Computed values

formula	space group	system	functional	remark	result	experiment
zircon-type bismuth vanadium tetraoxide	-	[100] axis strained uniaxially by +0.8%	PBE0	-	theoretical direct band gap 4.636 eV; E_strain 0.450 meV/atom; uniaxial stress (tension positive) 1.237 GPa	-
BaAuIn3	No. 107	-	DFT-r2SCAN	-	lattice parameter along the a axis 4.812 Å; c lattice constant 12.05 Å; ρ_calc 8.079 g/cc; average nearest-neighbor distance ⟨dNN⟩ 2.956 Å; smallest first-neighbour distance of barium 3.643 Å; maximum first-shell bond length around barium 3.927 Å	-
copper(I) chromite	No. 63	4.5 GPa	DFT-r2SCAN	-	maximum phonon frequency at Γ (simulation cell) 764.4 cm^-1; maximum local spin moment 2.528 Bohr magnetons	CuCrO2 (R-3m) at ambient pressure: ordered moment = 2.8 μB (single crystal, for Cr, 5 K, neutron diffraction)
Nb2W2CN3	No. 6	-	RPA@r²SCAN	-	formation enthalpy -0.68 eV/atom	-
TaCo2Ru	P4/mmm	-	SevenNet-0 (machine-learned potential)	-	maximum phonon frequency at Γ (simulation cell) 226.5 cm^-1; mixing enthalpy with respect to Pm-3m TaCo3 and Pm-3m TaRu3 30.13 meV/atom	-
Zr4CoAg	No. 123	-	DFT-PBEsol	-	transverse elastic wave velocity in the polycrystal 2.448 km/s; elastic-constant Debye temperature TD 305.8 K	-
NbMo5PtIr	No. 25	-	DFT-r2SCAN	-	ρ_calc 12.69 g/cc; average nearest-neighbor distance ⟨dNN⟩ 2.549 Å; lattice parameter along the a axis 4.998 Å; cell parameter along the b axis 5.007 Å; c lattice constant 5.018 Å; mean Ir-site bond distance (CN = 12) 2.794 Å	-
MgZn4Se5	No. 119	using the MgZn4S5 cell parameters	RS-DDH+SOC	-	theoretical band-gap energy 3.26 eV	-
CoNiAl2	Cm	-	optB88-vdW	-	density of electronic states g(E) within roughly 0.2 eV on either side of the Fermi level 0.569 states/eV per atom; average Fermi velocity 3.223 10⁵ m/s	-
cubic barium silicide	-	(001) in-plane biaxial strain of -1.2%	PBEsol+D3(BJ)-ATM+SOC	-	theoretical band-gap energy 0.00 eV	unstrained BaSi2 (orthorhombic): band gap = 1.3 eV (polycrystal, resistivity vs temperature)
diindium pentatelluride	No. 12	+2.25% [010] uniaxial strain, lateral dimensions fixed	HSE06+D3(BJ)	-	theoretical direct band gap 1.488 eV; E_strain 3.404 meV/atom; uniaxial stress (tension positive) 1.500 GPa	-
YNbN2	No. 194	(0001) in-plane biaxial strain of +4.5%	DFT-PBEsol	without LO-TO splitting	ω_max(Γ) 635 cm^-1	-
CsNa2SbSeS3	No. 8	-	DD-r²SCANH	-	theoretical band-gap energy 4.30 eV	-
CaCdBr2	R-3m	-	DFT-r2SCAN	doubtful: two programs disagree under PBEsol	c lattice constant 33.29 Å	-
MoN2F4	No. 2	[100] axis strained uniaxially by +0.8%	DFT-HSE06	-	magnetic moment 0.29 μB per atom	-
V3In	No. 223	-	DFT (LDA)	doubtful: it includes the strain energy of another functional's geometry	formation enthalpy 0.15 eV/atom	-
Mo2TiS3Se3	No. 146	using the Zr2TiS3Se3 cell parameters	r²SCAN+rVV10	-	lowest zone-center optical phonon frequency (negative if imaginary) -40.83 cm^-1	-
TiSn3S6Te2	No. 156	-	r²SCAN+D3(BJ)	without LO-TO splitting	ω_max(Γ) 352 cm^-1	-
CaCu2Se2	No. 164	-	DFT-PBEsol	-	conduction-band effective mass 0.10 mₑ	-
Rb2K2Na4Se3S	I4mm	-	DFT-PBEsol	-	transverse elastic wave velocity in the polycrystal 1.953 km/s; elastic-constant Debye temperature TD 211.8 K	-
magnesium orthovanadate	No. 64	(001) in-plane biaxial strain of +1%	DFT-r2SCAN	-	lattice parameter along the a axis 6.091 Å; cell parameter along the b axis 11.55 Å; c lattice constant 8.233 Å; ρ_calc 3.472 g/cc; average nearest-neighbor distance ⟨dNN⟩ 1.791 Å; smallest first-neighbour distance of vanadium 1.696 Å	Mg3V2O8 (orthorhombic, Cmce): a = 6.065, b = 11.442, c = 8.316 Å (powder XRD, on the paper's own axes); unstrained Mg3V2O8 (orthorhombic, Cmce): density = 3.473 g/cm³ (calculated crystallographic density)
MgLuNS	No. 123	-	DFT-PBEsol	without LO-TO splitting	ω_max(Γ) 415 cm^-1	-
Ti3Sb	No. 221	-	rSCAN	-	density of electronic states g(E) within roughly 0.2 eV on either side of the Fermi level 1.343 states/eV per atom; average Fermi velocity 2.149 10⁵ m/s	-
Al3GaSb2Bi2	No. 42	-3% [010] uniaxial strain, lateral dimensions fixed	PBEsol+D3(BJ)	-	E_strain 8.412 meV/atom; uniaxial stress (tension positive) -3.028 GPa	-